| crystal | symmetry | expt. | method | remark | result |
|---|---|---|---|---|---|
| MgCuP₂O₇ | No. 2 | - | Boltzmann equation in the hybrid HSE06 | without scattering by spins | ratio of the best direction's lattice thermal conductivity to the worst's at 300 K by the Boltzmann equation in HSE06 2.12; lattice thermal conductivity in its worst direction at 300 K by the Boltzmann equation in HSE06 2.63 W/(m K); mean lattice thermal conductivity in HSE06 at 300 K 4.22 W/(m K) |
| VO | Pmmn | - | Boltzmann equation in the hybrid HSE06 | without scattering by spins | ratio of the best direction's lattice thermal conductivity to the worst's at 300 K by the Boltzmann equation in HSE06 1.37; lattice thermal conductivity in its worst direction at 300 K by the Boltzmann equation in HSE06 49.38 W/(m K); mean lattice thermal conductivity at 300 K by the Boltzmann equation in HSE06 58.33 W/(m K) |
| Zn₄MgTe₅ | No. 156 | - | Boltzmann equation in the hybrid HSE06 | - | ratio of the best direction's lattice thermal conductivity to the worst's at 300 K by the Boltzmann equation in HSE06 1.57; lattice thermal conductivity in its worst direction at 300 K by the Boltzmann equation in HSE06 7.40 W/(m K); mean width of the phonons, as a share of their frequency, at 300 K by the Boltzmann equation in HSE06 0.96 %; mean lattice thermal conductivity in HSE06 at 300 K 10.2 W/(m K) |
| Na4Cu3FeO8 | R-3m | - | Boltzmann equation in the hybrid HSE06 | without scattering by spins, k-mesh untested | ratio of the best direction's lattice thermal conductivity to the worst's at 300 K by the Boltzmann equation in HSE06 1.87; lattice thermal conductivity in its worst direction at 300 K by the Boltzmann equation in HSE06 8.96 W/(m K); mean lattice thermal conductivity in HSE06 at 300 K 14.1 W/(m K) |
| Cu₃Ra₂O₅ | No. 65 | - | Boltzmann equation in the hybrid HSE06 | without scattering by spins | ratio of the best direction's lattice thermal conductivity to the worst's at 300 K by the Boltzmann equation in HSE06 2.12; lattice thermal conductivity in its worst direction at 300 K by the Boltzmann equation in HSE06 2.66 W/(m K); mean lattice thermal conductivity in HSE06 at 300 K 4.15 W/(m K) |
| CuHo₂S | No. 63 | - | Boltzmann equation in the hybrid HSE06 | without scattering by electrons; metallic, and in good metals electrons carry most of the heat; the lattice part leaves out scattering by electrons, so may be too high | ratio of the best direction's lattice thermal conductivity to the worst's at 300 K by the Boltzmann equation in HSE06 3.54; lattice thermal conductivity in its worst direction at 300 K by the Boltzmann equation in HSE06 1.96 W/(m K); mean lattice thermal conductivity in HSE06 at 300 K 5.13 W/(m K) |
| InGeTe₃ | No. 162 | InGeTe3 (R-3): thermal conductivity 0.75 W/(m K) (polycrystal, 95% dense, 295 K, laser flash) | Boltzmann equation in the hybrid HSE06+D3 | relaxed again to a c axis 8% shorter than its try's | ratio of the best direction's lattice thermal conductivity to the worst's at 300 K by the Boltzmann equation in HSE06 2.21; share of the lattice thermal conductivity that is tunnelling between modes at 300 K by the Boltzmann equation in HSE06 7.26 %; mean width of the phonons, as a share of their frequency, at 300 K by the Boltzmann equation in HSE06 3.03 %; lattice thermal conductivity in its worst direction at 300 K by the Boltzmann equation in HSE06 0.90 W/(m K); mean lattice thermal conductivity in HSE06 at 300 K 1.64 W/(m K) |
| Te2SeO7 | Pmn21 | - | Boltzmann equation in the hybrid HSE06+D3 | - | ratio of the best direction's lattice thermal conductivity to the worst's at 300 K by the Boltzmann equation in HSE06 1.71; share of the lattice thermal conductivity that is tunnelling between modes at 300 K by the Boltzmann equation in HSE06 14.75 %; mean width of the phonons, as a share of their frequency, at 300 K by the Boltzmann equation in HSE06 2.84 %; lattice thermal conductivity in its worst direction at 300 K by the Boltzmann equation in HSE06 1.34 W/(m K); mean lattice thermal conductivity in HSE06 at 300 K 1.7 W/(m K) |